{"compound": "Zn15PdTe15", "space_group": "Pmn21", "method": "r2SCANh", "calculated band gap [eV]": 1.70}
{"compound": "NaAcSe2", "space_group": "R-3m, rhombohedral", "method": "an estimate of Ce³⁺'s light (PBEsol ΔSCF and a learned potential's force constants)", "estimated Stokes shift of Ce³⁺ [eV]": 0.19, "estimated width of each of Ce³⁺'s two emission bands at 300 K [meV]": 167}
{"compound": "Sr(NO3)2", "space_group": "Pa-3, cubic", "method": "r2SCAN+rVV10", "magnetic moment [μB/atom]": 0.00}
{"compound": "Fe3Au2Al2", "space_group": "I4/mmm", "method": "r2SCAN meta-GGA", "largest atomic moment [μB]": 2.88, "magnetisation [T]": 0.00, "size of the spin polarisation at Fermi level [%]": 0.00, "lead of parallel spins over the best other order [meV per magnetic atom]": -11}
{"compound": "La3TaSe3S4", "space_group": "P63, hexagonal", "system": "point defect Ca_La", "method": "the study of a defect (r2SCAN, against HSE06's band edges, with one trapped carrier's self-interaction removed)", "defect's formation energy in mid-gap, under the growth that favours it [eV]": 0.79}
{"compound": "Zr2ON2", "space_group": "Ibca, orthorhombic", "system": "point defect V_N×", "method": "r2SCAN meta-GGA", "remark": "unsure", "change of the net moment by a vacancy [μB]": 0.00}
{"compound": "CaMo3Se4", "space_group": "P-1, triclinic", "method": "r2SCAN meta-GGA", "bulk modulus [GPa]": 47}
{"compound": "KTaN2", "space_group": "R3", "method": "r2SCAN meta-GGA", "magnetic moment [μB/atom]": 0.00}
{"compound": "In8AsP7", "space_group": "Pm, monoclinic", "system": "bands: hse06, direction: fastest, kelvin: 300, field: 100, length: 50", "method": "ensemble Monte Carlo (on r2SCAN's valleys corrected by HSE06)", "mean velocity of electrons over their first 50 nm at 100 kV/cm [10⁷ cm/s]": 5.34, "electron mobility along the field by Monte Carlo [cm²/(V s)]": 5100}
{"compound": "Mg2Sn5Te8 (0001)", "space_group": "P-3m1, trigonal", "method": "r2SCAN meta-GGA", "surface energy [J/m2]": 0.10}
{"compound": "NiPdSi", "space_group": "P4/nmm, tetragonal", "system": "point defect V_Ni×, Ni-rich conditions", "method": "r2SCAN meta-GGA", "formation energy [eV]": 1.40}
{"compound": "MoO3", "space_group": "P213", "method": "r2SCAN meta-GGA", "bulk modulus [GPa]": 69}